| compound | symmetry | case | observed | theory | remark | result |
|---|---|---|---|---|---|---|
| cubic In₂Ag | Fm3̄m, cubic | - | In2Ag (C16, I4/mcm): band gap = 0 eV (a metal, no gap) | HISS | - | calculated band gap 0.00 eV |
| trigonal Zn₅CdO₆ | P3m1, trigonal | - | - | PET-OMat-S+D3(BJ) (machine-learned potential) | - | mean lattice thermal conductivity at 300 K 13.74 W/(m K); lattice thermal conductivity across the c axis at 300 K 16.78 W/(m K); lattice thermal conductivity along the c axis at 300 K 7.652 W/(m K); mean lattice thermal conductivity at 300 K with a single isotope of each element 14.79 W/(m K) |
| Zn2NH | R-3m | - | - | DFT-r2SCAN | - | formation energy 0.29 eV per atom |
| tetragonal Sn₂RuNiLa | I4̄m2, tetragonal | - | - | DFT-PBEsol | - | lowest optical phonon at the zone centre (negative if imaginary) 81.03 cm⁻¹; resistivity from phonons at 300 K (in the basal plane) 56.50 μΩ cm; resistivity from phonons at 300 K (along c) 29.38 μΩ cm; electron-phonon coupling constant λ 0.430; electrons' mean free path at 300 K 4.280 nm |
| hexagonal CuPtSr | P6̄m2, hexagonal | - | - | mBEEF | - | density of states within about 0.2 eV of the Fermi level 0.346 states/eV per atom; mean Fermi velocity 7.184 10⁵ m/s |
| hexagonal Al₃LaC₃ | P6₃/mmc, hexagonal | - | - | DFT-PBEsol | - | lowest optical phonon at the zone centre (negative if imaginary) -130.8 cm⁻¹ |
| orthorhombic SnHfO₄ | Cmmm, orthorhombic | -3% (001) biaxial strain | - | DFT (LDA) | - | calculated band gap 2.32 eV |
| orthorhombic MoWC₂ | Amm2, orthorhombic | - | - | AM05 | doubtful: it includes the strain energy of another functional's geometry | formation energy -0.21 eV per atom |
| rhombohedral IGZO (InGaZnO₄) | R3m, rhombohedral | - | InGaZnO4 (R-3m): band gap = 3.27 eV (powder, optical gap) | DD-r²SCANH+SOC | - | calculated band gap 4.01 eV |
| tetragonal Mg₅S₄Te | I4̄m2, tetragonal | - | - | DFT-r2SCAN | - | lattice constant a 4.140 Å; lattice constant c 28.72 Å; density 2.546 g/cm³; mean distance to the nearest neighbour 2.497 Å; shortest distance from S to its first shell of neighbours 2.467 Å; longest distance from S to its first shell of neighbours 2.480 Å |
| rhombohedral ZnHg₂BeTe₄ | R3m, rhombohedral | +1.2% (101̄0) biaxial strain | - | DFT-PBEsol | - | volume 30.0 Å³ per atom |
| L12-ordered Pt₃Cr | - | - | - | DFT-HSE06 | without LO-TO splitting | highest zone-center phonon frequency 215 cm⁻¹ |
| Ba2Lu2O5 | P4/mmm | at 8 GPa | - | DFT-r2SCAN | - | static dielectric constant 31.0 |
| hexagonal MoZnN₂ | P6₃mc, hexagonal | - | - | DFT-PBEsol | without LO-TO splitting | highest zone-center phonon frequency 856 cm⁻¹ |
| trigonal LaCd₂S₃ | P3̄m1, trigonal | - | - | PET-OMat-S (machine-learned potential) | doubtful: it relaxed to a cell whose proportions differ from the given one's by over 8%; without LO-TO splitting | highest zone-center phonon frequency 208 cm⁻¹ |
| tetragonal SnMgCuAgTe₄ | I4̄, tetragonal | uniaxially strained by +1% along [001] | - | DFT-r2SCAN | - | calculated band gap 0.33 eV |
| Sr2Ca4TeSeS4 | C2 | - | - | optB86b-vdW | doubtful: it includes the strain energy of another functional's geometry | formation energy -2.18 eV per atom |
| In2ZnSiTe4 | I-42m | - | - | DFT-PBEsol | - | highest zone-centre vibration of the computed cell 327.6 cm⁻¹ |
| trigonal Ag₃CoC₆N₆ | P3̄1m, trigonal | - | - | DFT-PBEsol | - | formation energy 0.39 eV per atom |
| tetragonal Pd₅TiSb | P4/mmm, tetragonal | - | - | DFT-HSE06 | - | volume 16.6 Å³ per atom |
| tetragonal PdHf₃ | P4/mmm, tetragonal | - | - | DFT (LDA) | - | volume 18.8 Å³ per atom |
| cubic mercury telluride (HgTe) | F4̄3m, cubic | uniaxially strained by +2% along [111], zero transverse strain | - | DFT-r2SCAN | - | mean distance to the nearest neighbour 2.863 Å; shortest distance from Hg to its first shell of neighbours 2.863 Å; longest distance from Hg to its first shell of neighbours 2.873 Å |
| SrAg2S2 | P-3m1 | - | - | DFT-r2SCAN | - | elastic constant C13 41.40 GPa; elastic constant C33 96.17 GPa; elastic constant C44 23.07 GPa; Poisson's ratio (Hill average) 0.315; longitudinal speed of sound in a polycrystal 4.165 km/s; transverse speed of sound in a polycrystal 2.164 km/s |
| GaAl5 | P-6m2 | - | - | DFT (LDA) | doubtful: it includes the strain energy of another functional's geometry | formation energy 0.04 eV per atom |